With GGA-PBEsol, we obtain for trigonal BaLu<sub>2</sub>Se<sub>3</sub> (P-3m1, no. 164) (remark: without LO-TO splitting) a highest phonon wavenumber at q = 0 (without LO–TO splitting) of 185 cm^-1.
Calculations on orthorhombic InB<sub>3</sub>PSb<sub>3</sub> (Pmm2, no. 25) with r²SCAN yield a volume per atom of 20.7 Å³/atom.
With r²SCAN, we obtain for trigonal GePb<sub>10</sub>C (P3m1, no. 156) an electronic density of states near the Fermi level (within about 0.4 eV) of 0.329 states/eV per atom.
Calculations on CsNaAuBi (Ama2) with PET-OMAD-S (machine-learned potential) yield a lowest optical phonon frequency at Γ (imaginary shown as negative) of 39.36 cm^-1.
With HSEsol, we obtain for NaScTe2 (P63/mmc) a volume per atom of 28.5 Å³/atom.
With MACE-MPA-0 (machine-learned potential), we obtain for rhombohedral SrPtAuZn (R3m, no. 160) an E<sub>form</sub> of -0.64 eV atom⁻¹.
Calculations on tetragonal LiO (P4<sub>2</sub>/mnm, no. 136) (+1.6% [100] uniaxial strain) with r²SCAN yield a strain-induced change in total energy of -0.068 meV atom⁻¹ and a uniaxial stress (+ tensile, − compressive) of -0.173 GPa.
Calculations on orthorhombic ordered Mo<sub>0.25</sub>W<sub>0.75</sub> (Immm, no. 71) with SCAN+rVV10 yield a calculated E<sub>g</sub> of 0.00 eV.
Calculations on cubic BAs (Fm-3m, no. 225) with r2SCAN+SOC (remark: doubtful: it includes the strain energy of another functional's geometry) yield a ΔE relative to the ZB phase of 1032 meV atom⁻¹.
Calculations on orthorhombic SrPbSb<sub>2</sub>O<sub>4</sub>Cl<sub>2</sub> (Amm2, no. 38) with HSE yield a calculated E<sub>g</sub> of 3.73 eV.
With GGA-PBEsol, we obtain for TiMo3C2P2 (P3m1) a B<sub>0</sub> of 239 GPa.
With TPSSh, we obtain for Na2HfWO6 (R-3) a calculated E<sub>g</sub> of 3.26 eV.
With PET-OMat-S (machine-learned potential), we obtain for orthorhombic TaWNiCu (Pmmm, no. 47) (remark: without LO-TO splitting) a highest phonon wavenumber at q = 0 (without LO–TO splitting) of 226 cm^-1.
With GGA-PBEsol, we obtain for ScNb2Ru3 (P4/mmm) a lowest optical phonon frequency at Γ (imaginary shown as negative) of 92.98 cm^-1.
With r2SCAN+SOC, we obtain for orthorhombic TiHf<sub>2</sub>NbC<sub>4</sub> (Pmm2, no. 25) (at the lattice parameters of TiTa<sub>2</sub>NbC<sub>4</sub>) a calculated E<sub>g</sub> of 0.00 eV.
With PET-OMAD-S (machine-learned potential), we obtain for tetragonal LaRu<sub>2</sub>Zn<sub>2</sub>C (P4/mmm, no. 123) (remark: without LO-TO splitting) a highest phonon wavenumber at q = 0 (without LO–TO splitting) of 462 cm^-1.
Calculations on Fr2AgGaF6 (Fm-3m) with mTASK (remark: doubtful) yield a reciprocal of the direction-averaged inverse hole effective mass of 2.644 m_e.
Experimentally, Cu3Si (phase not stated) has a formation enthalpy of -13.6 kJ/mol. Calculations on orthorhombic Cu<sub>3</sub>Si (Pmm2, no. 25) with r²SCAN yield an E<sub>form</sub> of 0.00 eV atom⁻¹.
With LAK, we obtain for BaCaS2 (R-3m) (-0.8% biaxial strain in the (0001) plane) a volume per atom of 28.2 Å³/atom.
With GGA-PBEsol, we obtain for tetragonal K<sub>2</sub>CdO<sub>2</sub> (I4/mmm, no. 139) an E<sub>form</sub> of -1.14 eV atom⁻¹.
In experiments on PtSe2 (P-3m1), the volume is 20.18 Å³/atom (diffraction). Calculations on cubic PtSe<sub>2</sub> (Fd-3m, no. 227) with GFN1-xTB (tight binding) yield a volume per atom of 22.1 Å³/atom.
With PBEsol+D3(BJ), we obtain for hexagonal SrAuSb (P-6m2, no. 187) an electronic density of states near the Fermi level (within about 0.2 eV) of 0.199 states/eV per atom.
Calculations on tetragonal Ag<sub>3</sub>Pt (I4/mmm, no. 139) with GGA-PBEsol yield a (ρλ)_avg over directions of 11.26 10⁻¹⁶ Ω m², a basal-plane ρλ of 11.65 10⁻¹⁶ Ω m², an out-of-plane (c-axis) ρλ product of 10.56 10⁻¹⁶ Ω m², a Poisson's ratio from the Hill-averaged bulk and shear moduli of 0.370, a longitudinal acoustic velocity (polycrystalline average) of 3.978 km/s and a speed of sound (shear waves, polycrystal) of 1.806 km/s.
With GGA-PBEsol, we obtain for monoclinic ordered NaAlS<sub>1.5</sub>Te<sub>0.5</sub> (C2, no. 5) a volume per atom of 24.6 Å³/atom.
Calculations on orthorhombic YErC<sub>4</sub> (Cmmm, no. 65) (at the lattice parameters of LaYC<sub>4</sub>) with PBEsol+SOC yield a magnetic moment per atom of 0.37 Bohr magnetons per atom.
Calculations on PbSi3CGe3 (Amm2) (on the lattice of SnSi3CGe3) with HSE yield a lowest optical phonon frequency at Γ (imaginary shown as negative) of 53.24 cm^-1.
Calculations on monoclinic ordered CuAlSe<sub>0.5</sub>S<sub>0.5</sub>Te (C2, no. 5) (+1.5% [010] uniaxial strain) with HSE yield a calculated E<sub>g</sub> (direct) of 1.792 eV.
Calculations on trigonal RbLiZrF<sub>6</sub> (P312, no. 149) with LAK yield a volume per atom of 16.8 Å³/atom.
With HSEsol, we obtain for orthorhombic ordered Sc<sub>0.25</sub>Ga<sub>0.25</sub>Al<sub>0.5</sub>N (Cmmm, no. 65) a calculated E<sub>g</sub> of 3.38 eV.
With HSE, we obtain for Hf3VC2Si2 (P3m1) a magnetic moment per atom of 0.13 Bohr magnetons per atom.
Calculations on tetragonal Cs<sub>2</sub>SnCl<sub>4</sub>IBr (I4mm, no. 107) with PET-OMAD-S (machine-learned potential) yield a volume per atom of 33.8 Å³/atom.
Calculations on tetragonal Fr<sub>2</sub>AsCl<sub>5</sub> (I4mm, no. 107) (+1.5% isotropic strain within the (001) plane) with TASK yield a calculated E<sub>g</sub> of 4.28 eV.